* HfSiO4 (Cmmm): LDA calculated smallest direct gap 1.784 eV
* orthorhombic AlGa2As3 (Imm2, No. 44): PBEsol calculated smallest direct gap 0.889 eV
* tetragonal AlInYN3 (P4mm, No. 99), at a pressure of 12 GPa: HSE03 (remark: doubtful: the step to a band edge, which was taken from another method's bands, may not hold here) calculated smallest direct gap 0.874 eV
* rock-salt YN (Fm-3m, No. 225), (001) plane strained biaxially by +1.6%, remaining dimensions unchanged: PBE0 calculated smallest direct gap 2.356 eV; vs experiment: unstrained YN (Fm-3m): smallest direct gap 1.45 eV (powder, optical absorption edge)
* spinel Ga2MgO4, at a pressure of 1.5 GPa: HSE06@PBE calculated smallest direct gap 5.081 eV
* GaAl2AsSb2 (Imm2): PBEsol0 calculated smallest direct gap 1.961 eV
* orthorhombic ordered Ge0.375Si0.625 (Cmm2, No. 35): HSE06 calculated smallest direct gap 0.982 eV
* orthorhombic MgSiSb2 (Pna21, No. 33): PBEsol calculated smallest direct gap 0.954 eV
* tetragonal ordered ZnS0.5Se0.5 (P-4m2, No. 115), +1.5% biaxial strain parallel to (100): PBE0@PBE calculated smallest direct gap 3.289 eV
* CsMnI3 (P63/mmc): r²SCANh calculated smallest direct gap 3.857 eV, maximum atom-resolved spin moment 4.510 μB; vs experiment: ordered moment 3.7 μB (powder, for Mn, neutron diffraction)
* α-NaVO3 (C2/c), -0.5% biaxial strain in the (100) plane: HSE06 calculated smallest direct gap 4.834 eV; vs experiment: unstrained NaVO3 (C2/c): band gap 3.1 eV (powder, 295 K, diffuse reflectance)
* Mo4STe7 (Pm), +3.6% shear strain between [100] and [001]: PBE0@PBE calculated smallest direct gap 1.833 eV
* monoclinic NbHfNO3 (P21, No. 4): GW (G0W0@PBEsol) calculated smallest direct gap 3.776 eV
* orthorhombic ordered Hf0.75Ti0.25Se2 (Pmm2, No. 25): rev-vdW-DF2 calculated smallest direct gap 0.538 eV
* tetragonal TiSrO3 (P4mm, No. 99): HSE06 calculated smallest direct gap 3.799 eV; vs experiment: TiSrO3 (Pm-3m): smallest direct gap 3.74 eV (photoelectrolysis quantum efficiency)
* MoSSe, 2D sheet: PBE0@PBE calculated smallest direct gap 2.874 eV
* orthorhombic Al2GaN3 (C222, No. 21), +3% biaxial strain parallel to (100): PBEsol calculated smallest direct gap 2.841 eV; vs experiment: Al2GaN3 (alloy, P63mc): band gap 4.87 eV (film, optical transmittance and reflectance)
* tetragonal ordered In0.6Al0.4Sb (I-4m2, No. 119): AM05 calculated smallest direct gap 0.271 eV
* Ba2ZrTiO6 (Amm2), +3% biaxial strain in the (001) plane, other dimensions held: PBE calculated smallest direct gap 3.095 eV
* LiTaO3 (R-3c), at 16 GPa: HSE06@PBE calculated smallest direct gap 5.420 eV; vs experiment: LiTaO3 (R3c) at ambient pressure: smallest direct gap 4.9 eV (298 K)
* GaS, 2D sheet, uniaxial strain εyy = -1.5%, y in-plane and ⊥ shortest lattice vector: PBEsol calculated smallest direct gap 2.977 eV
* rhombohedral AlGaO3 (R3c, No. 161), -1% biaxial strain parallel to (0001): PW91 calculated smallest direct gap 4.420 eV; vs experiment: AlGaO3 (alloy, R-3c): band gap 6.45 eV (film, XPS energy-loss onset)
* orthorhombic ordered In0.25Ga0.5Al0.25Sb (Pmm2, No. 25): r²SCAN calculated smallest direct gap 0.545 eV
* monoclinic In3Ga2ScN6 (C2/m, No. 12), +3% axial strain in the [001] direction: LDA calculated smallest direct gap 1.242 eV
* 1T-SnSe2 (P-3m1), +1.5% uniaxial strain along [1-100], other dimensions held: LDA+SOC calculated smallest direct gap 0.494 eV; vs experiment: unstrained SnSe2 (CdI2 type, P-3m1): smallest direct gap 1.97 eV (single crystal, 77 K, allowed direct transitions, optical absorption edge)
* rhombohedral HgBe3S2Te2 (R3m, No. 160): PBE calculated smallest direct gap 0.843 eV
* monoclinic Ta2O5 (C2/m, No. 12), +1.6% axial strain along [010] at fixed cross-section: HSE06@PBE calculated smallest direct gap 5.067 eV; vs experiment: unstrained Ta2O5 (Amm2): band gap 4.0 eV (powder, diffuse reflectance)
* monoclinic CdLi2SiO4 (C2/m, No. 12), -2.4% biaxial strain parallel to (001): PBE calculated smallest direct gap 2.458 eV
* tetragonal HfPbO3 (P4mm, No. 99): PBEsol calculated smallest direct gap 2.579 eV; vs experiment: HfPbO3 (perovskite, Pbam): band gap 3.4 eV (optical measurement)
* monoclinic GaScSi2O7 (C2, No. 5): HSE03 calculated smallest direct gap 5.548 eV
* orthorhombic ZnHgCdS3 (Imm2, No. 44), +6.75% shear deformation between [001] and [100]: revPBE calculated smallest direct gap 0.869 eV
* cubic PtK2H6 (Fm-3m, No. 225): HSE06@PBE calculated smallest direct gap 5.084 eV